[DFT (PBE)] L12 Ag3In: V/N = 18.9 Å³/atom; vs lab value: volume 17.79 Å³/atom (diffraction)
[DFT (PBEsol)] TaNb3N4 [Pmm2]: V/N = 10.7 Å³/atom
[MACE-MPA-0 (machine-learned potential)] CrFe4 [C2/m], uniaxial strain ∥ [001]: +1.2%: V/N = 11.9 Å³/atom
[DFT (PBEsol)] nickeline (NiAs) [P63/mmc], -1% biaxial strain in the (10-10) plane: V/N = 13.8 Å³/atom; vs lab value: unstrained NiAs (P63/mmc): volume 14.07 Å³/atom (diffraction)
[DFT (PBEsol)] NaYbS2 [R-3m], uniaxial strain ∥ [0001]: +2%: V/N = 21.5 Å³/atom; vs lab value: unstrained NaYbS2 (R-3m): volume 22.07 Å³/atom (diffraction)
[DFT (PBEsol)] MgCd3S2Se2 [Amm2], (010) in-plane biaxial strain of +2.4%: V/N = 26.4 Å³/atom
[DFT-LDA] Al2Cu [P-3m1], (0001) in-plane biaxial strain of +1%: V/N = 14.1 Å³/atom; vs lab value: unstrained Al2Cu (I4/mcm): volume 14.96 Å³/atom (diffraction)
[r2SCAN meta-GGA] Mg5SSe2Te2 [Imm2]: V/N = 28.2 Å³/atom
[DFT (PBE)] W2ReO9 [Cmmm], uniaxial strain ∥ [100]: +0.75%: V/N = 14.0 Å³/atom
[SevenNet-0+D3(BJ) (machine-learned potential)] rhombohedral antimony triselenide: V/N = 26.3 Å³/atom; vs lab value: Sb2Se3 (Pnma): volume 27.09 Å³/atom (diffraction)
[PET-OMat-S (machine-learned potential)] Sc2O2Se [I4/mmm], at 15 GPa: V/N = 13.3 Å³/atom
[MEAM (force field)] MnCoNi6 [Pmm2], uniaxial strain ∥ [010]: +1%: V/N = 11.2 Å³/atom
[PET-OMat-S (machine-learned potential)] cubic STO: V/N = 12.3 Å³/atom; vs lab value: volume 11.85 Å³/atom (diffraction)
[PET-OMat-S (machine-learned potential)] Cd3Mg4S4Se3 [R3m], +1.2% biaxial strain in the (11-20) plane: V/N = 26.3 Å³/atom
[GFN1-xTB (tight binding)] Ga3AlN4 [P3m1]: V/N = 12.8 Å³/atom
[AM05] Pb3P2As4I4 [P3m1]: V/N = 39.1 Å³/atom